Computed values

[SevenNet-0 (machine-learned potential)] Au2AlSn (space group P-6m2, No. 187) (remark: doubtful: it relaxed to a cell whose proportions differ from the given one's by over 8%): bulk elastic modulus = 75 GPa
[PBEsol+D3(BJ)-ATM] RuRh3 (space group Pm-3m, No. 221): bulk elastic modulus = 328 GPa
[MACE-MPA-0 (machine-learned potential)] Ni4Fe3Pt (space group I4/mmm, No. 139): bulk elastic modulus = 206 GPa
[MACE-MPA-0 (machine-learned potential)] SiC3 (space group P-4m2, No. 115): bulk elastic modulus = 213 GPa
[PBEsol] BPS4 (space group I-4, No. 82): bulk elastic modulus = 39 GPa
[PET-MAD-S 1.6 (machine-learned potential)] ordered RuP0.5As0.5 (space group Pmn21, No. 31): bulk elastic modulus = 178 GPa
[MACE-MPA-0 (machine-learned potential)] ordered Cs2Na0.5Li0.5SbCl6 (space group I4/mmm, No. 139): bulk elastic modulus = 15 GPa
[MACE-MPA-0 (machine-learned potential)] Na2SnBi5 (space group I4/mmm, No. 139): bulk elastic modulus = 39 GPa
[MACE-MPA-0 (machine-learned potential)] ordered K0.5Na0.5Pd2O3 (space group R3m, No. 160): bulk elastic modulus = 46 GPa
[SevenNet-0 (machine-learned potential)] chalcopyrite MgSiAs2 (space group I-42d): bulk elastic modulus = 58 GPa
[PET-OMAD-S (machine-learned potential)] In3Al2GaP3As3 (space group Cm): bulk elastic modulus = 65 GPa
[MEAM (force field)] FeCo3 (space group Fm-3m, No. 225): bulk elastic modulus = 214 GPa
[SevenNet-0 (machine-learned potential)] Bi3Y2LuO9 (space group P31m): bulk elastic modulus = 119 GPa
[r²SCAN] S (space group Pm-3m): bulk elastic modulus = 92 GPa [measured: S (orthorhombic, Fddd): bulk modulus 7.7 GPa]
[PBE] CaZrO3 (space group P3m1): bulk elastic modulus = 139 GPa [measured: CaZrO3 (Pnma): bulk modulus 154 GPa (high-pressure diffraction)]
[PET-OMat-S+D3(BJ) (machine-learned potential)] Bi2InSbTe6 (space group Pm): bulk elastic modulus = 40 GPa
[WC] ordered Cd0.5Zn0.5O (space group P-4m2, No. 115): bulk elastic modulus = 127 GPa
[MACE-MPA-0 (machine-learned potential)] Nb2MoCN2 (space group P-6m2): bulk elastic modulus = 325 GPa
[PET-OMat-S (machine-learned potential)] Ti4NiPt3Si4 (space group P-43m, No. 215): bulk elastic modulus = 160 GPa
[MACE-MPA-0 (machine-learned potential)] ordered PbS0.5Se0.5 (space group Pmn21, No. 31): bulk elastic modulus = 39 GPa
[PET-OMAD-S (machine-learned potential)] ordered InP0.5Sb0.5 (space group R3m, No. 160): bulk elastic modulus = 50 GPa
[PET-OMat-S (machine-learned potential)] CoIr3C (space group P4/mmm, No. 123): bulk elastic modulus = 277 GPa
[LDA] MoSeTe (space group P63mc, No. 186): bulk elastic modulus = 52 GPa
[MACE-MPA-0 (machine-learned potential)] Ti3Nb3Al2C4 (space group P3m1, No. 156): bulk elastic modulus = 191 GPa